{"compound": "shirokshinite (Mg2NaKSi4O10F2)", "system": "-4.5% uniaxial strain along [100]", "method": "PBEsol", "volume per atom [Å^3/atom]": 12, "experiment": "unstrained Mg2NaKSi4O10F2 (C2/m): volume = 12.02 Å³/atom (diffraction)"}
{"compound": "NiPtFe", "space_group": "I4mm, No. 107", "system": "+1.6% biaxial strain in the (110) plane", "method": "PET-OMat-S (machine-learned potential)", "volume per atom [Å^3/atom]": 13}
{"compound": "γ-MgH2", "space_group": "Pbcn", "system": "started as Pca21", "method": "PBEsol", "volume per atom [Å^3/atom]": 10, "experiment": "MgH2 (P42/mnm): volume = 10.27 Å³/atom (diffraction)"}
{"compound": "Pd4S", "space_group": "P-42_1c, No. 114", "method": "SevenNet-l3i5 (machine-learned potential)", "volume per atom [Å^3/atom]": 15}
{"compound": "TiVWC3", "space_group": "P-6, No. 174", "method": "PBEsol", "volume per atom [Å^3/atom]": 10}
{"compound": "Al2AgCuO4", "space_group": "I-4, No. 82", "method": "HSE06", "volume per atom [Å^3/atom]": 12}
{"compound": "ScGe", "space_group": "Cmcm, No. 63", "method": "PET-OMAD-S (machine-learned potential)", "volume per atom [Å^3/atom]": 19}
{"compound": "PdV2", "space_group": "P4/nmm, No. 129", "system": "at 4 GPa", "method": "LDA", "volume per atom [Å^3/atom]": 13}
{"compound": "AuAgS2", "space_group": "C2/m, No. 12", "method": "r2SCAN+SOC", "volume per atom [Å^3/atom]": 21}
{"compound": "Hg3BeTeS3", "space_group": "R3m, No. 160", "system": "-2.4% uniaxial strain along [1-100]", "method": "MACE-MPA-0 (machine-learned potential)", "volume per atom [Å^3/atom]": 25}
{"compound": "ZnCd3S2Te2", "space_group": "P3m1, No. 156", "system": "at 1.5 GPa", "method": "PET-MAD-S 1.6 (machine-learned potential)", "volume per atom [Å^3/atom]": 28}
{"compound": "Zn4Mg3S5Se2", "space_group": "R3m, No. 160", "method": "PBEsol", "volume per atom [Å^3/atom]": 21}
{"compound": "InNaSe2", "space_group": "I-42d, No. 122", "method": "r²SCAN", "volume per atom [Å^3/atom]": 30, "experiment": "InNaSe2 (R-3m): volume = 23.79 Å³/atom (diffraction)"}
{"compound": "AlBN2", "space_group": "Pm", "system": "+1% uniaxial strain along [100]", "method": "r2SCAN+rVV10", "volume per atom [Å^3/atom]": 10}
{"compound": "CdNa2GeTe2Se2", "space_group": "C2, No. 5", "method": "r²SCAN", "volume per atom [Å^3/atom]": 28}
{"compound": "GaSb", "system": "at 1.5 GPa", "method": "PET-OMat-S (machine-learned potential)", "volume per atom [Å^3/atom]": 29}